First-principles data

We ran PBE+U on RbAgVO<sub>3</sub> [Cmcm] and found that its net magnetic moment is 0.17 μB/atom. We ran DFT (PBEsol) on CGeSi<sub>14</sub> [P-42m] and found that its density is 2.643 g/cm³, its mean distance to the nearest neighbour is 2.225 Å, its lattice constant a is 5.321 Å, its lattice constant c is 10.60 Å and its mean distance from the C site to its 4 nearest neighbours is 1.992 Å. We ran optB86b-vdW on GaPb [R-3m] (remark: doubtful: it includes the strain energy of another functional's geometry) and found that its formation energy is 0.10 eV/atom. We ran DFT (PBEsol) on monoclinic Nb<sub>6</sub>C<sub>5</sub> (-2.4% uniaxial deformation along [100]) and found that its density of states within about 0.4 eV of the Fermi level is 0.349 states/eV per atom. When Mg2CdZnO4 [P4/mmm] is calculated with r2SCAN meta-GGA, the elastic Debye temperature is 586.6 K. We ran r2SCAN meta-GGA on HfZr<sub>3</sub>C<sub>4</sub> [Pm-3m] and found that its lattice constant a is 4.693 Å, its density is 8.036 g/cm³, its mean distance to the nearest neighbour is 2.347 Å, its shortest distance from Hf to its first shell of neighbours is 2.347 Å and its longest distance from Hf to its first shell of neighbours is 2.347 Å. When GaAlO<sub>3</sub> [R3c] is calculated with SevenNet-0+D3(BJ) (machine-learned potential), the volume is 9.2 Å³/atom. When PdCo2 [P-3m1] is calculated with DFT (PBEsol), the formation energy is 0.09 eV/atom. We ran r2SCAN meta-GGA on ScLuO<sub>3</sub> [R-3c] and found that its volume is 13.3 Å³/atom. When InGa<sub>3</sub>Se<sub>2</sub>S<sub>2</sub> [P3m1] (-1% uniaxial deformation along [11-20]) is calculated with PET-OMAD-S+D3(BJ) (machine-learned potential), the volume is 22.5 Å³/atom. We ran PET-OMAD-S (machine-learned potential) on Zr<sub>3</sub>Ga<sub>2</sub> [P4/mbm] ((001) plane strained biaxially by +0.75%) and found that its energy relative to the unstrained cell is 1.167 meV/atom and its mean in-plane stress, positive in tension is 1.241 GPa. When B3 beryllium selenide is calculated with PBEsol+D3, the shear modulus (Hill average) is 53.37 GPa, the Young's modulus (Hill average) is 131.5 GPa, the elastic constant C11 is 131.5 GPa, the elastic constant C12 is 57.02 GPa and the elastic constant C44 is 67.92 GPa. When NiTi austenite is calculated with RPBE, the formation energy is -0.34 eV/atom. In the lab, NiTi (Pm-3m) shows a formation enthalpy of -67 kJ/mol (B2). When W<sub>2</sub>Ta<sub>2</sub>GeSi<sub>7</sub> [Pm] is calculated with DFT (PBE), the volume is 14.4 Å³/atom. We ran DFT (PBEsol) on PtPb<sub>4</sub> [P4/nbm] (pressurized to 4.5 GPa) and found that its calculated band gap is 0.00 eV. In experiments on PtPb4 (tetragonal, related to C16, P4/nbm) at ambient pressure, the band gap is 0 eV (a metal, no gap). We ran DFT-LDA on InGaN<sub>2</sub> [R3m] and found that its calculated band gap is 0.27 eV. In the lab, In0.5Ga0.5N (alloy, wurtzite, P63mc) shows a band gap of 1.75 eV (film, 295 K, optical absorption). When ScCu<sub>2</sub>InO<sub>4</sub> [C2/m] ((010) in-plane biaxial strain of +3%, no out-of-plane cell relaxation) is calculated with DFT (PBEsol) (remark: doubtful), the hole mass (harmonic mean over directions) is 4.045 m_e. When MgGeAs2 [I-42d] is calculated with MS2, the calculated smallest direct gap is 1.271 eV. When HCrO<sub>2</sub> [Pm] (+2.4% uniaxial deformation along [001]) is calculated with RPBE, the largest spin moment on one atom is 2.731 μB. We ran MACE-MPA-0 (machine-learned potential) on Hf3TiN4 [R-3m] and found that its formation energy is -1.80 eV/atom. We ran DFT (PBEsol) on LiAuSb [P4/nmm] ((100) plane strained biaxially by -2%) and found that its density of states within about 0.2 eV of the Fermi level is 0.468 states/eV per atom, its energy relative to the unstrained cell is 4.597 meV/atom and its mean in-plane stress, positive in tension is -1.660 GPa. We ran LAK on PrRu3B2 [No. 191] and found that its net magnetic moment is 0.30 μB/atom. When Ge<sub>2</sub>C<sub>3</sub> [R-3m] is calculated with rVV10, the volume is 11.6 Å³/atom. We ran DFT (PBE) on NiO [Fm-3m] (remark: not the ground state) and found that its density of states within about 0.2 eV of the Fermi level is 0.551 states/eV per atom. We ran DFT (PBE) on ZrMoN<sub>2</sub> [P-6m2] ((0001) plane strained biaxially by +2%) and found that its density of states within about 0.2 eV of the Fermi level is 0.267 states/eV per atom, its mean Fermi velocity is 2.247 10⁵ m/s, its energy relative to the unstrained cell is 14.91 meV/atom and its mean in-plane stress, positive in tension is 10.32 GPa. We ran MACE-MPA-0 (machine-learned potential) on Al<sub>2</sub>CS [P3m1] (remark: without LO-TO splitting) and found that its highest zone-center phonon frequency is 705 cm-1. We ran MACE-MPA-0 (machine-learned potential) on zincblende mercury selenide [F-43m] and found that its shear modulus (Hill average) is 13.29 GPa, its Young's modulus (Hill average) is 35.90 GPa, its elastic constant C11 is 48.88 GPa, its elastic constant C12 is 35.49 GPa, its elastic constant C44 is 20.98 GPa and its Poisson's ratio (Hill average) is 0.350. Measurements on it find a shear modulus of 14.8 GPa (isotropic average of measured elastic constants), a C11 of 69 GPa (0 K, 10 MHz ultrasonic pulse-echo), a C12 of 44 GPa (300 K), a C44 of 22 GPa (at 300 K, by pulse-echo sound-velocity measurements) and a Poisson's ratio of 0.361 (isotropic average of measured elastic constants). We ran PBE+U on Ba3RuNiO7 [No. 107] and found that its volume is 14.9 Å³/atom. When YGa<sub>3</sub>N<sub>4</sub> [C2/m] is calculated with PET-OMat-S (machine-learned potential), the volume is 11.4 Å³/atom. We ran DFT (PBEsol) on RbOs2Se6 [Fd-3m] and found that its formation energy is 0.00 eV/atom. We ran PBE0@PBE on ZrPtS<sub>4</sub> [P2/m] and found that its calculated smallest direct gap is 2.413 eV. When a 2D slab of GeIn<sub>2</sub>STe<sub>3</sub> (lattice parameters set to GeAs<sub>2</sub>STe<sub>3</sub> values) is calculated with DFT-LDA, the density of states within about 0.2 eV of the Fermi level is 0.292 states/eV per atom.